DFT results

CaLa2Zn (P4mm), neutral La-on-Ca antisite, 32-atom cell, from the pure elements / HSE06 (remark: doubtful: it includes the strain energy of another functional's geometry) / formation energy: -0.30 eV
ZrHfSSe₃ (Cm, no. 8), freestanding sheet, 3 layers / rev-vdW-DF2 / cleaving energy: 0.33 J m⁻²
ZnBeS₂ (I4̄2d, no. 122) / r²SCAN / calculated largest energy gap near the Fermi level: 3.571 eV / calculated electronic gap between occupied and empty levels: 3.571 eV
InGaB2As3Sb (P1) / MACE-MPA-0 (machine-learned potential) / Voigt–Reuss–Hill shear modulus: 23.98 GPa / E_VRH: 63.86 GPa / Γ-point frequency of the computational cell's topmost phonon branch: 394.8 1/cm / ΔE_mix vs. Cm In₂B₂As₃Sb and Cm Ga₂B₂As₃Sb: 13.30 meV atom⁻¹ / ν (Hill average): 0.331 / H_V (empirical estimate): 3.621 GPa
PbS (P6₃/mmc, no. 194) / PBEsol / bulk elastic modulus: 58 GPa [lab value: PbS (Fm-3m): bulk modulus = 58.6 GPa (295 K, Voigt-Reuss-Hill average of measured elastic constants)]
PtIr₃Zr₂Si₄ (P4̄m2, no. 115), neutral Zr interstitial, 30-atom cell, from the pure elements / r²SCAN+D3(BJ)-ATM / formation energy: 4.62 eV
AlCu₃Ni₄ (100) (I4/mmm, no. 139), 3.6 Å film / HSE12s / electron work function: 4.76 eV
Pt₃Rh₂ (I4/mmm, no. 139) / r²SCAN+SOC (remark: doubtful: it includes the strain energy of another functional's geometry) / E_f: -0.02 eV atom⁻¹
NbTi₂Si₂ (P4/mbm, no. 127) / r²SCAN / mean atomic volume: 15.4 A^3/atom
Ir4Rh5 (I4/mmm), (100) surface, 8.1 Å film / r²SCAN / specific surface energy: 2.80 J m⁻²
Ag₂Mg₃Sr (P6/mmm, no. 191), neutral vacant Sr site, 36-atom cell, from the pure elements / HSE06 (remark: doubtful: it includes the strain energy of another functional's geometry) / formation energy: 2.55 eV
VTi₂HfO₈, slab cut parallel to the (001) plane, about 10 Å thick (on the ordered crystal's own axes), with Se for the outermost O / HSE06 / electronic DOS in a window of about ±0.2 eV centered on the Fermi energy: 0.070 states/eV per atom / DOS spin polarization near E_F: 59.98 % / highest spin magnetic moment among all atomic sites: 1.567 Bohr magnetons
KBiSe2 (R3m) / HLE16 / conduction-band effective mass: 0.30 m_0
Zn₆IrCa₂ (P3̄m1, no. 164) / PET-OMat-S (machine-learned potential) / bulk elastic modulus: 64 GPa
In₈As₃Sb₅ (Cm, no. 8), Si substituting for As (site 2 of 3), 1 in 9 / r²SCAN+D3(BJ)-ATM / calculated electronic gap between occupied and empty levels: 0.000 eV
Bi₆AgPt (R3̄, no. 148), Au substituting for Ag, 1 in 4 / r²SCAN+SOC / substitution energy: -0.45 eV
CoTlCl₃ (101̄0) (P6₃/mmc, no. 194), 5.9 Å film / HSE06 (remark: doubtful: this k-mesh is coarse for a metal) / electron affinity (EA): 3.22 eV
PtSc₆P₂Se₃ (P1̄, no. 2) / PBEsol / electronic DOS in a window of about ±0.4 eV centered on the Fermi energy: 0.471 states/eV per atom
CrN₂ (P6̄m2, no. 187), neutral N interstitial, 36-atom cell / TM / total spin magnetic moment of the cell: 1.004 Bohr magnetons / highest spin magnetic moment among all atomic sites: 0.274 Bohr magnetons
Al₃TiHf₂ (P6₃/mmc, no. 194) / PBEsol / E_f: -0.37 eV atom⁻¹
γ′-Co₃Ti, Zr substituting for Ti, 1 in 8 / PBEsol+DMFT / maximum PM-phase persistent d-shell moment: 0.407 Bohr magnetons / maximum short-time (τ = 0) d-shell moment: 1.617 Bohr magnetons
BiSc₆O₁₂ (R3̄, no. 148), neutral vacant O site (4-fold site), 38-atom cell, from the pure elements / SevenNet-l3i5 (machine-learned potential) / formation energy: 0.48 eV
Al₃GaN₂P₂ (P3m1, no. 156), Zn substituting for Ga, 1 in 4 / PET-MAD-S 1.6 (machine-learned potential) / substitution energy: 0.39 eV
CrP, (100) film, about 9 Å thick / PBEsol / a-axis lattice constant: 3.009 Å / cell length b: 10.51 Å / average distance from each atom to its closest neighbor: 2.286 Å / vertical distance between the top and bottom atoms: 7.749 Å